{"formula": "tetragonal GeSi3", "sg": "P-4m2", "case": "+3% biaxial strain in the (100) plane, other dimensions held", "xc": "B3LYP", "calculated min. direct gap [eV]": 1.899}
{"formula": "tetragonal PbTiSr2O6", "sg": "P4/mmm", "xc": "PBEsol", "calculated min. direct gap [eV]": 0.767}
{"formula": "tetragonal AlInSc2N4", "sg": "I-4m2", "xc": "GW (G0W0 from PBEsol)", "calculated min. direct gap [eV]": 2.804}
{"formula": "GaAlS3", "sg": "Cm", "xc": "HSE06@PBE", "calculated min. direct gap [eV]": 2.342}
{"formula": "tetragonal AlInScN3", "sg": "I4mm", "xc": "PBE", "calculated min. direct gap [eV]": 1.014}
{"formula": "MgCd2O3", "sg": "P3m1", "xc": "RPBE", "calculated min. direct gap [eV]": 0.231}
{"formula": "orthorhombic PdYKO3", "sg": "Imm2", "xc": "HSE06", "calculated min. direct gap [eV]": 2.669}
{"formula": "α-SnS", "sg": "Pnma", "xc": "PBE+rVV10L", "calculated min. direct gap [eV]": 1.024, "observed": "smallest direct gap = 1.3 eV (alpha-SnS, orthorhombic Pnma, single crystal, 300 K, spectroscopic ellipsometry)"}
{"formula": "rhombohedral SnGe2Si2", "sg": "R3m", "case": "at 4 GPa", "xc": "r²SCANh", "calculated min. direct gap [eV]": 0.723}
{"formula": "monoclinic In2GeSiO7", "sg": "Cm", "xc": "PBE0@PBE", "calculated min. direct gap [eV]": 4.704}
{"formula": "rhombohedral GaS", "sg": "R-3m", "case": "-1% uniaxial strain along [1-100]", "xc": "LDA", "calculated min. direct gap [eV]": 1.690, "observed": "GaS (3-layer polytype, R-3m): band gap = 2.55 eV (film, room-temperature photoluminescence)"}
{"formula": "orthorhombic CuK2Sb", "sg": "Cmcm", "case": "+2% biaxial strain in the (001) plane, other dimensions held", "xc": "PBE0", "calculated min. direct gap [eV]": 2.654}
{"formula": "marcasite-type OsSb2", "case": "-1% uniaxial strain along [100]", "xc": "HSE06@PBE", "calculated min. direct gap [eV]": 1.331}
{"formula": "tetragonal Cs2BrI", "sg": "P4/mmm", "xc": "PBE", "calculated min. direct gap [eV]": 3.731}
{"formula": "In2ClI", "sg": "Amm2", "xc": "GW (G0W0 from PBE)", "calculated min. direct gap [eV]": 2.007}
{"formula": "tetragonal GaIn3P4", "sg": "P-4m2", "xc": "HSE06@PBE", "calculated min. direct gap [eV]": 1.295, "observed": "In0.75Ga0.25P (P63mc): band gap = 1.6 eV (nanostructure, 10 K, photoluminescence assigned to band-to-band emission)"}